DFT results

We ran HSE06 on Li$_3$Nb$_4$VO$_{12}$ (P1, #1) and found that its largest sphere-integrated V moment magnitude is 2.02 μ_B and its largest sphere-integrated Nb moment magnitude is 0.15 μ_B. We ran HSE06 on Mn$_6$O$_7$F$_5$ (Amm2, #38) and found that its largest sphere-integrated Mn moment magnitude is 3.37 μ_B. When Cs$_3$Cd$_2$MnF$_9$ (P-3m1, #164) is calculated with HSE06, the largest sphere-integrated Mn moment magnitude is 4.30 μ_B. When Ce$_2$PmSm$_3$N$_6$ (C2/m, #12) is calculated with HSE06 (remark: 4f moments left out), the largest sphere-integrated Ce moment magnitude is 0.75 μ_B. When Li$_6$AgF$_{12}$ (R-3, #148) is calculated with HSE06, the largest sphere-integrated F moment magnitude is 0.16 μ_B. We ran HSE06 on Mg$_5$FeO$_6$ (C2/m, #12) and found that its largest sphere-integrated Fe moment magnitude is 3.47 μ_B. When PdIrBr6 (C2/m) is calculated with HSE06, the largest sphere-integrated Ir moment magnitude is 0.46 μ_B and the largest sphere-integrated Br moment magnitude is 0.13 μ_B. We ran HSE06 on Ca2BiFeO6 (C2/m) and found that its largest sphere-integrated Fe moment magnitude is 4.01 μ_B. When PdGeSbO$_6$ (C2/c, #15) is calculated with HSE06, the largest sphere-integrated Pd moment magnitude is 0.64 μ_B. We ran HSE06 on V4O5F7 (P1) and found that its largest sphere-integrated V moment magnitude is 0.74 μ_B and its largest sphere-integrated O moment magnitude is 0.12 μ_B. We ran HSE06 on cubic quadruple perovskite CaMn$_7$O$_{12}$ and found that its largest sphere-integrated Mn moment magnitude is 3.43 μ_B. We ran HSE06 on V(PO$_4$)F (P-1, #2) and found that its largest sphere-integrated V moment magnitude is 0.81 μ_B. We ran HSE06 on C10H6CuN4NiS4 (P42/mmc) and found that its largest sphere-integrated Cu moment magnitude is 0.69 μ_B. When erythrosiderite (K$_2$FeCl$_5$·H$_2$O) is calculated with HSE06, the largest sphere-integrated Fe moment magnitude is 3.99 μ_B and the largest sphere-integrated Cl moment magnitude is 0.11 μ_B. Experiment gives it an ordered moment of 3.9 μB (for Fe, neutron powder diffraction). When Ba$_4$FeIr$_2$O$_{10}$ (Cmc2$_1$, #36) is calculated with HSE06, the largest sphere-integrated Fe moment magnitude is 3.78 μ_B, the largest sphere-integrated Ir moment magnitude is 0.49 μ_B and the largest sphere-integrated O moment magnitude is 0.26 μ_B. When MgZn$_2$V$_3$O$_8$ (C2/m, #12) is calculated with HSE06, the largest sphere-integrated V moment magnitude is 1.47 μ_B. When spinel Cu$_2$GeO$_4$ is calculated with HSE06, the largest sphere-integrated Cu moment magnitude is 0.75 μ_B and the largest sphere-integrated O moment magnitude is 0.10 μ_B. In the lab, it shows an ordered moment of 0.89 μB (for Cu, roughly, at 2 K, by neutron diffraction, on a powder). We ran HSE06 on Na$_2$CoF$_4$ (Pbam, #55) and found that its largest sphere-integrated Co moment magnitude is 2.64 μ_B. We ran HSE06 on TlGaUCl6 (P-31c) and found that its largest sphere-integrated U moment magnitude is 1.88 μ_B. When NaSr$_3$MoO$_6$ (C2/c, #15) is calculated with HSE06, the largest sphere-integrated Mo moment magnitude is 0.51 μ_B. When Ni$_2$O(BO$_3$) (Pnma, #62) is calculated with HSE06, the largest sphere-integrated Ni moment magnitude is 1.66 μ_B and the largest sphere-integrated O moment magnitude is 0.23 μ_B. When Na2LiHgF6 (P1) is calculated with HSE06, the largest sphere-integrated Hg moment magnitude is 0.35 μ_B and the largest sphere-integrated F moment magnitude is 0.17 μ_B. When Cu$_3$(PO$_4$)F$_3$ (R3, #146) is calculated with HSE06, the largest sphere-integrated Cu moment magnitude is 0.78 μ_B. We ran HSE06 on GaCrTaO$_6$ (P4$_2$nm, #102) and found that its largest sphere-integrated Cr moment magnitude is 1.73 μ_B.